Calculated properties

Q: What does r²SCAN+SOC give for rhombohedral Zn2Ga2O5 (space group R3m)?
A: The intrinsic charge-carrier density (ni, 900 K) is 2.5e+15 cm⁻³.

Q: What does G0W0 and the Wannier-Mott model, for the lowest exciton, which may be dark or indirect give for kesterite-type Cu2ZnGeSe4 (on the r2SCAN structure) (remark: with the binding by the Wannier–Mott model)?
A: The calculated optical (excitonic) gap is 0.91 eV.
As measured, Cu2ZnGeSe4 (I-4) has a band gap of 1.38 eV (powder, diffuse reflectance).

Q: What does DFT-r2SCAN give for Ca4Pt (space group I41/amd)?
A: The principal EFG component Vzz at the Pt site is -15.7 ×10²¹ V/m² and the EFG asymmetry parameter η at the Pt site is 0.00.

Q: What does r²SCAN+SOC give for tetragonal FeCuZn6 (space group P4/mmm)?
A: The μ_orb of Fe (spins ∥ c) is 0.062 μB and the m_orb(Fe) for M ∥ a is 0.059 μB.

Q: What does r²SCAN+rVV10 give for a film of Ni3Sn4(100) (C2/m) on GaN(10-10) (P63mc) (remark: this method failed a lab check: work of separation)?
A: The ideal work of separation is 1.82 J/m².

Q: What does r²SCAN+SOC give for electrons in BaAl(BO3)F2 (space group P-62c)?
A: The (S²σ/τ)_max at T = 900 K subject to abs(S) ≥ 100 μV/K is 14 ×10¹⁰ W/(m K² s).

Q: What does DFT-r2SCAN give for orthorhombic Fe2PtAu (space group Pmmm)?
A: The principal EFG component Vzz at the Pt site is -3.80 ×10²¹ V/m², the EFG asymmetry parameter η at the Pt site is 0.97, the principal EFG component Vzz at the Au site is -8.26 ×10²¹ V/m² and the EFG asymmetry parameter η at the Au site is 0.51.

Q: What does DFT-r2SCAN give for trigonal CoIr2 (space group P-3m1)?
A: The absolute value of the nuclear quadrupole coupling constant of iridium is 51.5 MHz and the max. NQR freq. (Ir) is 25.7 MHz.

Q: What does r²SCAN+SOC give for hexagonal BaCuBi (space group P63/mmc) (remark: The undoped crystal's own electrons and holes change the coefficient by 10 μV/K or more up to 10²⁰ per cm³ at 300 K, up to 10²⁰ at 600 K and up to 10²⁰ at 900 K, and the second set's often at heavier doping and lower temperature too. Those values, of which some even have their sign reversed, hang on the overlap, and on giving electrons and holes the same relaxation time. r2SCAN can close a real gap)?
A: The thermopower S (undoped, c direction, 900 K) is -41 μV/K.

Task: estimate the DFT-r2SCAN result for cubic PuNi4Cd (space group F-43m).
Answer: principal EFG component Vzz at the Ni site -3.30 ×10²¹ V/m², EFG asymmetry parameter η at the Ni site 0.00, absolute value of the nuclear quadrupole coupling constant of nickel 12.9 MHz, max. NQR freq. (Ni) 6.47 MHz, principal EFG component Vzz at the Cd site -1.07 ×10²¹ V/m² and EFG asymmetry parameter η at the Cd site 0.00

Q: What does r²SCAN with HSE06's shift give for amorphous As13Sb10Te77?
A: The calculated Tauc gap is 0.654 eV.

Q: What does r²SCAN+rVV10 give for Bi2Sn4Se7 (space group C2/m)?
A: The Bi a-axis RMS displacement at 298 K is 0.150 angstrom.